| Compound | Space group | Functional | Remark | Atomic volume [A^3/atom] | measured |
|---|---|---|---|---|---|
| MgZn2O3 | No. 164 | PET-OMat-S (machine-learned potential) | - | 10.0 | - |
| CsRbMnI6 | No. 216 | AM05+U | - | 41.3 | - |
| Ag2ClI | No. 122 | PBEsol+D3(BJ) | doubtful: it relaxed to a cell whose proportions differ from the given one's by over 8% | 28.6 | - |
| Sr2NiCu | R3m | MACE-MPA-0 (machine-learned potential) | - | 30.6 | - |
| Sr3Au2Sn | No. 123 | PET-MAD-S 1.6 (machine-learned potential) | - | 29.2 | - |
| Ir3Co4 | No. 2 | MACE-MPA-0 (machine-learned potential) | - | 12.6 | - |
| Pb4Mg2Ge2SeS7 | Fmm2 | PET-OMat-S (machine-learned potential) | - | 23.5 | - |
| CoPd8 | No. 139 | EAM (force field) | - | 14.4 | - |
| SrCaTe4 | P4/nbm | N12 | - | 32.0 | - |
| CuAg3In4Te8 | Cm | r2SCAN meta-GGA | - | 33.3 | - |
| Li4Ba2AsP3 | Amm2 | HSE06 hybrid DFT | - | 20.2 | - |
| PtS2 | No. 12 | HSE06+D3 | - | 19.2 | PtS2 (P-3m1): volume 18.26 Å³/atom (diffraction) |
| Te3SeO8 | No. 6 | MACE-MPA-0+D3(BJ) (machine-learned potential) | doubtful: it relaxed to a cell whose proportions differ from the given one's by over 8% | 15.4 | Te3SeO8 (P-1): volume 14.64 Å³/atom (diffraction) |
| K2LiSb | No. 63 | HSE06 hybrid DFT | - | 35.7 | - |
| Mo2Zn | P-3m1 | r2SCAN+D3(BJ) | - | 14.9 | - |
| ErH3O3 | P63/m | GGA-PBEsol | not the ground state | 8.3 | volume 8.50 Å³/atom (diffraction) |
| MgCdSSe | P4/mmm | GGA-PBEsol | - | 20.1 | - |
| Zn8N4H3F | C222 | PET-MAD-S 1.6 (machine-learned potential) | - | 10.4 | - |
| CsRb3Gd4Se8 | No. 166 | GGA-PBEsol | - | 30.7 | - |
| La2SiGe | No. 11 | HSE06 hybrid DFT | - | 26.3 | - |
| Ca3Ni4In4 | No. 217 | r2SCAN meta-GGA | - | 21.1 | - |
| InAlGaAs2Sb | No. 1 | r2SCAN+rVV10 | - | 26.3 | - |
| Cu2HfSe3 | No. 11 | PET-MAD-S 1.6 (machine-learned potential) | - | 21.3 | - |
| SbAs3Ag4Se8 | No. 166 | PET-OMat-S (machine-learned potential) | - | 22.4 | - |